Fe3Rh4In in I4/mmm
functional: r2SCAN
net magnetic moment μ: 1.68 μ_B/atom

Mo2MnB2 in P4/mbm, (301) surface
functional: r²SCAN+rVV10
specific surface energy: 3.60 J m⁻²

V3AlBi in I4/mmm
functional: r²SCAN+rVV10
maximum local magnetic moment: 0.94 μB
μ_0M: 0.00 T
abs(P(E_F)): 0.00 %
energy change from FM to the most stable non-FM ordering: -10 meV per magnetic atom

MgAl2SiO6 in C2/m
functional: r2SCAN
net magnetic moment μ: 0.00 μ_B/atom

DyFeO3 (dysprosium ferrite) in R3c
functional: HSE06
remark: 4f levels left out
calculated smallest valence-to-conduction band separation at the same k-point: 4.03 eV
experiment: DyFeO3 (Pnma): band gap 2.1 eV (nanostructure)

SnSe (stannous selenide) in R3m, spin-unpolarized
functional: r²SCAN+rVV10
calculated smallest valence-to-conduction band separation at the same k-point: 0.17 eV
experiment: SnSe (orthorhombic layered, Pnma): smallest direct gap 1.06 eV (single crystal, 300 K, spectroscopic ellipsometry)

V2GaSn in Fm-3m
functional: r2SCAN
maximum local magnetic moment: 2.50 μB
μ_0M: 0.00 T
abs(P(E_F)): 0.00 %
energy change from FM to the most stable non-FM ordering: -216 meV per magnetic atom

ZnBe2S3 in Cc
functional: r²SCAN+rVV10
volumetric mass density: 3.13 g/cm3
decomposition energy ΔE_d (compound minus competing phases): 14 meV per atom
cohesion energy: 4.25 eV per atom